Heusler LuCu2In: calculated and measured properties

Lattice constant a. Measurements give 6.509 Å (diffraction). Calculations give 6.492 Å with r2SCAN meta-GGA, 6.572 Å with DFT (PBE) and 6.446 Å with DFT (PBEsol).

Volume. Measurements give 17.24 Å³/atom (diffraction). Calculations give 17.09 Å³/atom with PET-MAD-S 1.6 (machine-learned potential), 16.73 Å³/atom with TM, 16.92 Å³/atom with r²SCAN+rVV10, 17.62 Å³/atom with SevenNet-0 (machine-learned potential), 17.1 Å³/atom with r2SCAN meta-GGA, 16.95 Å³/atom with PET-OMAD-S (machine-learned potential), 17.74 Å³/atom with DFT (PBE), 16.91 Å³/atom with vdW-DF-cx, 16.09 Å³/atom with DFT-LDA, 17.66 Å³/atom with HSE06 hybrid DFT, 17.07 Å³/atom with r²SCAN+SOC, 18.31 Å³/atom with RPBE, 17.45 Å³/atom with PET-OMat-S (machine-learned potential) and 16.75 Å³/atom with DFT (PBEsol).